First-principles data

Compound & Space group & System & Method & Remark & Result & observed \\
\hline
monoclinic gallium oxide(100) surface & - & 6.1 Å film & MACE-MPA-0 (machine-learned potential) & - & surface energy 0.4 J/m2 & - \\
rhombohedral AlInS$_{3}$ & R3c & - & MACE-MPA-0 (machine-learned potential) & - & bulk modulus 81 GPa & - \\
211 MAX phase vanadium aluminum carbide & - & neutral vacant vanadium site, 32-atom cell & DFT-r2SCAN & - & density of states within about 0.4 eV of the Fermi level 0.525 states/eV per atom & - \\
rhombohedral ordered AlP$_{0.5}$As$_{0.5}$ & R3m & neutral H interstitial, 28-atom cell & DFT-PBE & doubtful: the moment doesn't fit the electron count, so bands are partly filled on this k-mesh & net spin moment of the cell 0.720 μB; largest spin moment on one atom 0.227 μB & - \\
TiFe & Pm-3m & Ru substituting for Fe, 1 in 16 & DFT-PBEsol & - & density of states within about 0.4 eV of the Fermi level 0.402 states/eV per atom & - \\
CdIn2S4 & Fd-3m & - & PBEsol+D3 & - & volume 22 Å³/atom & volume = 22.48 Å³/atom (diffraction) \\
rhombohedral CoPt(11$\bar{2}$0) surface & R$\bar{3}$m & 5.3 Å film & DFT-PBEsol & doubtful: it includes the strain energy of another functional's geometry & surface energy 2.6 J/m2 & - \\
orthorhombic PdNiGeSi(100) surface & Pmn2$_{1}$ & 10.0 Å film & DFT-PBEsol & doubtful: it includes the strain energy of another functional's geometry & surface energy 1.5 J/m2 & - \\
orthorhombic CsCNS & Pnma & Ga replacing C, 1 in 8 & HSE06@PBE & doubtful & computed widest gap near the Fermi level 2.110 eV & - \\
BN & Fmm2 & sheet, 3 layers & HSE06@PBE & - & electron affinity 1.4 eV & BN (cubic, F-43m): electron affinity = -0.3 eV \\
orthorhombic niobium pentoxide(010) surface & Pmmn & 19.5 Å film & HSE06@PBE & - & computed band gap 3.2 eV & bulk Nb2O5 (amorphous): band gap = 3.4 eV \\
In2Ga4P3As3 & P1 & - & PET-OMat-S (machine-learned potential) & - & bulk modulus 61 GPa & - \\
TiVCN & P4/mmm & - & DFT-r2SCAN & - & volume 9 Å³/atom & - \\
tetragonal LiBeAs(001) surface & P4/nmm & 6.1 Å film & vdW-DF-C09 & - & electron affinity 1.7 eV & - \\
L12 Co$_{3}$Al(111) surface & - & 6.1 Å film & DFT-PBEsol & - & mean distance to the nearest neighbour 2.455 Å; distance between the film's outermost nuclei 4.330 Å; shortest distance between two atoms 2.443 Å & - \\
cubic rubidium borohydride & F$\bar{4}$3m & - & DFT-PBEsol & - & volume 13 Å³/atom & - \\
rhombohedral manganese phosphorus triselenide & R$\bar{3}$ & 2D sheet, 1 layer & rev-vdW-DF2 & not the ground state & density of states within about 0.2 eV of the Fermi level 0.408 states/eV per atom; spin polarisation near the Fermi level 47.37 %; largest spin moment on one atom 4.040 μB & - \\
InTe & P63/mmc & sheet, 3 layers & DFT-HSE06 & - & ionization potential 5.2 eV & - \\
Janus SnSSe & P3m1 & 2D sheet, 2 layers & PBE+D3(BJ) & - & computed smallest direct gap 1.175 eV & - \\
LaTe3 & Cmcm & sheet, 1 layer & vdW-DF-C09 & - & formation energy -1.0 eV/atom & - \\
monoclinic Ni$_{3}$Te$_{2}$(010) surface & P2$_{1}$/m & 5.6 Å film & DFT-r2SCAN & - & computed band gap 0.0 eV & - \\
monoclinic PbNiI$_{4}$ & C2/m & 2D sheet, 2 layers & rev-vdW-DF2 & doubtful & hole mass (harmonic mean over directions) 0.552 m_e & - \\
orthorhombic BiSbS$_{2}$I$_{2}$ & Pmc2$_{1}$ & - & PET-OMat-S+D3(BJ) (machine-learned potential) & - & volume 29 Å³/atom & - \\
Ni3Sn-type Mg$_{0.75}$Cd$_{0.25}$(0001) surface & - & 10.1 Å film & DFT-r2SCAN & doubtful: it includes the strain energy of another functional's geometry & surface energy 0.6 J/m2 & - \\
orthorhombic Mn$_{2}$Co(001) surface & Fmmm & 18.0 Å film & DFT-PBEsol & - & density of states within about 0.2 eV of the Fermi level 1.875 states/eV per atom; spin polarisation near the Fermi level 17.50 %; largest spin moment on one atom 1.935 μB & - \\
hexagonal TaSiC$_{2}$ & P6$_{3}$mc & - & DFT-PBEsol & - & lattice constant a 3.190 Å; lattice constant c 11.05 Å; density 7.949 g/cm³; mean distance to the nearest neighbour 1.956 Å; shortest distance between two atoms 1.924 Å & - \\
orthorhombic HfTa$_{2}$Nb$_{2}$C$_{5}$(010) surface & Imm2 & 9.0 Å film & DFT-r2SCAN & doubtful: the k-mesh, or the interpolation on it, may be too coarse & density of states within about 0.2 eV of the Fermi level 0.268 states/eV per atom & - \\
TiP-type HfP & P63/mmc & neutral P-on-Hf antisite, 32-atom cell, Hf-rich & DFT (LDA) & doubtful: it includes the strain energy of another functional's geometry & formation energy 6.6 eV & - \\
InAlGa2P4 & Cm & (010) surface, 5.9 Å film & DFT-PBE & - & computed band gap 1.2 eV & - \\
h-TiAl$_{2}$(010) surface & - & 6.0 Å film & DFT-PBEsol & - & density of states within about 0.2 eV of the Fermi level 0.433 states/eV per atom & - \\
rhombohedral ordered YSc$_{0.5}$Ga$_{0.5}$N$_{2}$(11$\bar{2}$0) surface & R3m & 8.2 Å film & DFT-PBEsol & - & ionization potential 3.2 eV & - \\
cubic cadmium fluoride(110) surface & - & 21.0 Å film & PBE0@PBE & - & electron affinity 3.7 eV & CdF2 (fluorite, Fm-3m): electron affinity = 4 eV (single crystal, photoemission yield) \\